Formula	Symmetry	Case	Theory	Cell volume per atom [Å³/atom]	experimental value
rhombohedral Ti2NbHf2C5	No. 160	+1.5% isotropic strain within the (0001) plane	r2SCAN	12	-
orthorhombic Cu2FI	No. 26	-	PBE	22	-
monoclinic MoWGeSi3	No. 6	-1% isotropic strain within the (001) plane	PET-MAD-S 1.6 (machine-learned potential)	14	-
SnSiO4	P21212	-	PBEsol	10	-
NaCl-type CsI	-	-	PBE+D3(BJ)	57	CsI (Pm-3m): volume 47.62 Å³/atom (diffraction)
PbSn2O3	P4/nmm	-	LDA	17	-
1T-HfSe2	No. 164	-	MACE-MPA-0+D3(BJ) (machine-learned potential)	24	-
orthorhombic ordered Hf0.25Ti0.75Si	No. 47	-0.5% isotropic strain within the (001) plane	PBE	15	-
LaLuO3	Pnma	+2% uniaxial strain along [001]	SCAN	15	-
GeBiInSe4	I-4m2	-	PBEsol	25	-
orthorhombic Cd5S3SeTe	No. 44	at a pressure of 4 GPa	Stillinger-Weber (force field)	25	-
trigonal PbSi5C6	No. 157	-	WC	11	-
rhombohedral NbBiLi2O6	No. 148	-0.5% isotropic strain within the (0001) plane	PBE	12	-
CuPt-type In0.5Ga0.5As	-	-	RPBE	28	-
tetragonal CdPbF4	No. 123	+1.5% axial strain in the [110] direction	PBE	16	-
hexagonal Y2OTe2	No. 187	+2% axial strain in the [0001] direction	r2SCAN	28	-
tetragonal MgSrSe2	No. 123	-	AM05	26	-
CsCl-type MgPd	Pm-3m	-	PBEsol	16	volume 15.78 Å³/atom (diffraction)
tetragonal B2NAs	No. 115	-0.5% isotropic strain within the (110) plane	r2SCAN	10	-
tetragonal Al5CoW2	No. 123	-	PBEsol	14	-
hexagonal WSSe	No. 187	-	vdW-DF-cx	19	-
orthorhombic Zr2SrBaO6	No. 38	+0.5% isotropic strain within the (001) plane	PBEsol	15	-
trigonal In3As2Sb	No. 156	-	r2SCAN	31	-
orthorhombic AuTh	No. 63	-1.5% isotropic strain within the (001) plane	SevenNet-l3i5 (machine-learned potential)	26	-